Calculated properties

Compound	Symmetry	Case	Functional	Remark	Result	experiment
Li3ClI2	Imm2	-	GGA-PBEsol	-	frequency of the lowest Γ-point optical mode (negative values denote imaginary frequencies) 41.71 cm⁻¹	-
FePt2	P63/mmc	(11-20) surface, 8.6 Å film	HSE	-	total magnetic moment per atom 1.4 μB per atom	-
YbB12	Fm-3m	(001) surface, 11.2 Å film	r2SCAN+SOC	doubtful: it includes the strain energy of another functional's geometry	surface energy σ 3.9 J/m2	-
Ag2Pt3Cu3	R-3m	-	vdW-DF2	-	DOS within ~0.4 eV of EF 0.421 states/eV per atom	-
Lu3InS2O4	P1	-	r²SCAN	-	atomic volume 17 Å3/atom	-
Fr2CdSe2	Ibam	neutral interstitial H atom (H_{i}), 30-atom simulation cell	DD-PBE0	doubtful: differences from other cells or methods may come from unequal k-meshes, smearings or other settings	largest local magnetic moment (spin contribution) 0.330 Bohr magnetons	-
Au3GaAl2	P21/m	neutral Au vacancy (next to 3 Al, 3 Au and 3 Ga), 24-atom cell	rMS-RPBEl	-	DOS within ~0.4 eV of EF 0.286 states/eV per atom	-
Na2TlPS4(100) surface	I-42m	film 14.1 angstroms in thickness	SOGGA	-	theoretical VBM–CBM gap 2.5 eV	-
CdHgOSe(100) surface	Pca2_1	film 10.0 angstroms in thickness	HSE	-	ionisation energy 5.9 eV	-
Sr3Bi2	R-3c	Se substituting for Bi (Se_{Bi}), on 1 of 12 sublattice sites	r²SCAN	doubtful: the moment doesn't fit the electron count, so bands are partly filled on this k-mesh	total spin magnetic moment of the cell 0.778 Bohr magnetons; largest local magnetic moment (spin contribution) 0.030 Bohr magnetons	-
Ti2Sn	P6_3/mmc	Ta substituting for Ti (Ta_{Ti}) (11-fold site), on 1 of 24 sublattice sites	GGA-PBEsol	-	DOS within ~0.4 eV of EF 0.929 states/eV per atom	-
Sc3Pd2	P4/mbm	(100) surface, 7.3 Å film	GGA-PBEsol	-	DOS within ~0.2 eV of EF 1.252 states/eV per atom	-
Sc5Ag4Sn	P4/mmm	-	GGA-PBEsol	-	atomic volume 20 Å3/atom	-
Ta2AlO6(001) surface	P4_2/mnm	film 17.9 angstroms in thickness	GGA-PBEsol	-	electron affinity 4.3 eV	-
YAl	Pm-3m	neutral Al vacancy defect (v_{Al}), 32-atom simulation cell	r²SCAN	-	DOS within ~0.4 eV of EF 0.435 states/eV per atom	-
CoNi3Al2	P4mm	Si substituting for Al (Si_{Al}) (next to 4 Co and 4 Ni), on 1 of 8 sublattice sites	GGA-PBEsol	-	a-axis length 2.775 Å; c 8.619 Å; ⟨dNN⟩ (dopant site, 8-fold coordination) 2.347 Å; volume change per atom -1.074 %	-
Ba2BiTaO6	R-3	Gd substituting for Ta (Gd_{Ta}), on 1 of 4 sublattice sites	GGA-PBEsol	-	largest local magnetic moment (spin contribution) 6.643 Bohr magnetons	-
Ca4Sb2N	I4/mmm	-	PET-OMAD-S (machine-learned potential)	-	GH 25.25 GPa; Young's modulus (Voigt–Reuss–Hill average) 64.49 GPa; elastic modulus C11 91.82 GPa; elastic modulus C12 23.36 GPa; elastic modulus C13 26.61 GPa; elastic modulus C33 97.40 GPa	-
MgGeP2	I-42d	Bi substituting for Mg (Bi_{Mg}), on 1 of 10 sublattice sites	r²SCAN	-	total spin magnetic moment of the cell 0.978 Bohr magnetons; largest local magnetic moment (spin contribution) 0.175 Bohr magnetons	-
Y4AlSe2(110) surface	Cmcm	film 7.6 angstroms in thickness	HSE	-	work function 3.2 eV	-
ZrNiAuAl	-	slab model of the (10-10) surface, roughly 11 Å in thickness, outermost Au sites occupied by Pd	GGA-PBEsol	-	DOS within ~0.2 eV of EF 0.709 states/eV per atom	-
Cu2CdSiS4	Pmn21	Se substituting for Cu, 1 in 8	B3PW91	-	theoretical largest eigenvalue gap in the neighborhood of the Fermi level 1.665 eV; theoretical E_LUMO − E_HOMO 0.997 eV; total spin magnetic moment of the cell 1 Bohr magnetons; largest local magnetic moment (spin contribution) 0.326 Bohr magnetons	undoped Cu2CdSiS4 (Pmn21): optical gap 2.52 eV (at an unstated temperature, by diffuse reflectance spectroscopy)
Sc3Cu2Zn3	P-62m	Al substituting for Zn (Al_{Zn}), on 1 of 9 sublattice sites	HSE	-	energy of substitution -0.4 eV	-
NbVSb4	Cm	Ti substituting for Nb (Ti_{Nb}), on 1 of 6 sublattice sites	HISS	-	DOS within ~0.4 eV of EF 0.182 states/eV per atom	-
Y5Bi4Se	I4/m	(110) surface, 6.9 Å film	SevenNet-l3i5 (machine-learned potential)	-	surface energy σ 0.7 J/m2	-
Mo5Si3	C2/c	Au substituting for Mo (6-fold site), 1 in 20	vdW-DF2	doubtful: it includes the strain energy of another functional's geometry	energy of substitution 2.5 eV	-
Au4InSn2(010) surface	Pbam	film 15.6 angstroms in thickness	r2SCAN+SOC	-	DOS within ~0.2 eV of EF 0.337 states/eV per atom	-
Al4PSb3	Cm	-	LC-ωPBE	-	theoretical VBM–CBM gap 5.3 eV	-
Sc3Ag2Ga4(110) surface	C2/m	film 11.8 angstroms in thickness	HISS	doubtful: it includes the strain energy of another functional's geometry	surface energy σ 1.2 J/m2	-
ordered In0.5Al0.5P0.5Sb0.5	P222_1	Si substituting for Sb (Si_{Sb}), on 1 of 8 sublattice sites	vdW-DF-cx	-	theoretical largest eigenvalue gap in the neighborhood of the Fermi level 0.335 eV; theoretical E_LUMO − E_HOMO 0.000 eV	-
Pb3Sn3S4Se2	P-1	neutral Sn on the Pb site (Sn_{Pb}) (site 1 of 2), 36-atom simulation cell	r²SCAN	-	average outward movement of the atoms coordinating the defect site -0.036 Å	-
Al2Ga2Se3S2	Cm	-	GGA-PBEsol	-	atomic volume 20 Å3/atom	-